Rh3Cu5 in Cmmm / DFT (LDA) (remark: doubtful: it includes the strain energy of another functional's geometry) / ΔE_f 0.15 eV per atom
La2NiAu2 in C2/m, (001) surface, 10.5 Å film / WC (remark: doubtful: it includes the strain energy of another functional's geometry) / E_surf 1.12 J/m²
CoCuSn2 in P-3m1, (10-10) slab, thickness t = 10.3 Å / DFT-PBEsol / E_surf 1.25 J/m²
calciotantite (CaTa4O11), hafnium at the tantalum position (Hf_Ta) (site 2 of 2), 1 in every 8 substituted / DFT (LDA) / net spin magnetic moment per cell 1 Bohr magnetons / maximum atom-resolved spin moment 0.376 Bohr magnetons
MgTl2Cl4 in C2/m, (110) slab, thickness t = 10.8 Å / MS0 / conduction band minimum below the vacuum level 2.38 eV
YScIn2N4 in P2/m, neutral nitrogen vacancy (V_N) (next to 3 In, 2 Sc and 1 Y), supercell size: 32 atoms / hybrid DFT (HSE06) / calculated largest spacing between adjacent energy levels near the Fermi level 1.431 eV / calculated E_LUMO − E_HOMO 0.000 eV
VNi6In in P4/mmm, neutral nickel-on-vanadium antisite (Ni_V), pure-element reservoirs, 32-atom supercell / DFT-PBEsol / formation energy 1.71 eV
Sc20TaGe11 in Amm2 / DFT (r2SCAN) / a 11.80 angstrom / b lattice parameter 13.90 angstrom / c lattice constant 7.908 angstrom
Rb2Li4SbBi in Pmm2, neutral Rb vacancy (site 2 of 2), 32-atom cell, from the pure elements / DFT-PBEsol (remark: doubtful) / formation energy 1.70 eV
RuIn3 in P4_2/mnm, (100) slab, thickness t = 17.5 Å / r2SCAN+D3(BJ)+SOC (remark: doubtful: it includes the strain energy of another functional's geometry) / E_surf 1.74 J/m²
TaVPt2 in C2/m / r2SCAN+D3(BJ) / average volume per atom 14.9 A^3/atom
ordered Hg0.5Zn0.5Se in I-42d, (110) slab, thickness t = 8.3 Å / hybrid DFT (HSE06) / conduction band minimum below the vacuum level 4.16 eV
Pd5CdP in P4/mmm, sulfur at the phosphorus position (S_P), 1 in every 4 substituted / DFT-PBEsol / electronic density of states near the Fermi level (within about 0.4 eV) 0.385 states/eV per atom
HfZr3S6Se2 in P1, neutral sulfur vacancy (V_S) (site 3 of 6), supercell size: 24 atoms / rVV10 (remark: doubtful: it relaxed to a cell whose proportions differ from the given one's by over 8%) / net spin magnetic moment per cell 1.633 Bohr magnetons / maximum atom-resolved spin moment 0.259 Bohr magnetons
HfRuNiZn in Pmmm / hybrid DFT (HSE06) / ΔE_f -0.52 eV per atom
HfSiC2 in P-4m2, neutral lithium interstitial defect (Li_i), pure-element reservoirs, 32-atom supercell / SevenNet-0+D3(BJ) (machine-learned potential) (remark: doubtful: it relaxed to a cell whose proportions differ from the given one's by over 8%) / formation energy -0.09 eV
skippenite (Bi2Se2Te) in R-3m / HISS+SOC (remark: doubtful: the result may have an error that comes from the set-up or the analysis) / calculated largest spacing between adjacent energy levels near the Fermi level 0.903 eV; vs measured: Bi2Se2Te (alloy, R-3m): band gap 0.25 eV (ARPES at 10-80 K)
V2RhPt3 in Pmm2 / DFT-PBEsol / ΔE_f -0.51 eV per atom
Be2ZnSe3 in Cc, (010) slab, thickness t = 16.9 Å / hybrid DFT (HSE06) / calculated band-gap energy 3.39 eV
CsAlF4 (cesium tetrafluoroaluminate) in P-62m, mercury at the aluminum position (Hg_Al), 1 in every 6 substituted / DFT-PBEsol / net spin magnetic moment per cell 1 Bohr magnetons / maximum atom-resolved spin moment 0.321 Bohr magnetons
In2S3 in R-3c, (10-10) surface, 7.6 Å film / sX-LDA / conduction band minimum below the vacuum level 4.92 eV
ZnTiO3 (zinc metatitanate) in P-1, (100) slab, thickness t = 9.9 Å / DFT (LDA) / calculated minimum direct energy gap 3.155 eV; vs measured: bulk ZnTiO3 (R-3): band gap 3.06 eV
Nb3MoCu2Al6 in P3m1 / PET-OMat-S (machine-learned potential) / ΔE_f -0.33 eV per atom
La2MnNiO6 in P2_1/c / DFT (r2SCAN) / net magnetic moment μ 0.50 μB/atom; vs measured: saturation moment per atom 0.439 μB (polycrystal, 5 K, magnetization up to 5 T)
Cs4RuO4 in I4/m, (100) surface, 4.3 Å film / hybrid DFT (HSE06) (remark: not the ground state) / maximum atom-resolved spin moment 1.140 Bohr magnetons
AuInTe2 in P2_1, (100) slab, thickness t = 13.7 Å / hybrid DFT (HSE06) / calculated band-gap energy 0.92 eV
ordered Mg0.5Cd0.5O in I-42d, neutral magnesium vacancy (V_Mg), supercell size: 32 atoms / r2SCAN-L / net spin magnetic moment per cell 2 Bohr magnetons / maximum atom-resolved spin moment 0.394 Bohr magnetons
Ti8Zn in I4/mmm / PET-OMat-S (machine-learned potential) / average volume per atom 16.9 A^3/atom
AgIn3As2Se2 in P-4m2, tellurium at the arsenic position (Te_As), 1 in every 8 substituted / DFT (r2SCAN) / calculated E_LUMO − E_HOMO 0.000 eV
CuPS3 in P4_2/mnm, selenium at the sulfur position (Se_S) (2-fold site), 1 in every 24 substituted / DFT (r2SCAN) / energy of substitution 0.29 eV
RbNaCdO2 in C2/c, (001) slab, thickness t = 4.8 Å / r2SCAN+D3(BJ)-ATM / calculated minimum direct energy gap 1.704 eV
Ti3Nb3Ge2Si in P-62m, (10-10) slab, thickness t = 17.7 Å / DFT-PBEsol / electronic density of states near the Fermi level (within about 0.2 eV) 0.682 states/eV per atom